DFT results

Calculations on LiMnSe2 (P-3m1) with r2SCAN yield a D$_{calc}$ of 4.81 g/cm^3, an E$_{compound}$ − E$_{competing}$ phases of 10 meV/atom, a cohesion energy of 3.48 eV per atom and a total DOS at the Fermi energy of 0.43 per eV per atom.
With r2SCAN, we obtain for TiTe2O6 (P21/c) a volume per atom of 13.2 Å³/atom.
Calculations on monoclinic ordered Cs$_{0.5}$Rb$_{0.5}$CrCl$_3$ (P2$_1$) with r2SCAN yield a D$_{calc}$ of 3.16 g/cm^3, an E$_{compound}$ − E$_{competing}$ phases of 22 meV/atom and a cohesion energy of 3.40 eV per atom.
Calculations on monoclinic TlFeSe$_2$ (C2/m) with r2SCAN, by a search for non-collinear orders yield a net magnetic moment (non-collinear calculation) of 0.00 μB per formula unit.
Calculations on tetragonal ordered Na$_{1.5}$Li$_{0.5}$SO$_4$ (P-4) with HSE06 yield a calculated minimum direct band gap of 6.90 eV, a D$_{calc}$ of 2.12 g/cm^3 and an E$_{compound}$ − E$_{competing}$ phases of 26 meV/atom.
Calculations on monoclinic LiPb$_2$O$_2$Cl (Cm) with LDA yield an E$_{form}$ of -1.52 eV per atom.
Calculations on triclinic ordered K$_{0.5}$Na$_{0.5}$NiO$_2$ (P-1) with r2SCAN+U yield a total magnetic moment per atom of 0.00 Bohr magnetons per atom.
With r2SCAN, we obtain for hexagonal HfMn$_2$ (P6$_3$/mmc) (NSP calculation) a volume per atom of 13.7 Å³/atom. When HfMn2 (P63/mmc) is measured, the volume is 14.79 Å³/atom (diffraction).
With vdW-DF-cx, we obtain for trigonal SnSe (P3m1) a volume per atom of 28.4 Å³/atom. Experimentally, SnSe (Fm-3m) has a volume of 27.27 Å³/atom (diffraction).
Calculations on monoclinic HgIO$_3$ (C2/m) with HSE06 yield a total magnetic moment per atom of 0.00 Bohr magnetons per atom.
Calculations on hexagonal U$_3$Rh$_2$AuZn$_3$ (P-62m) with r2SCAN yield an E$_{form}$ of -0.45 eV per atom.
With r2SCAN, we obtain for tetragonal LaIrAl$_4$Si$_2$ (P4/mmm) a volume per atom of 18.3 Å³/atom.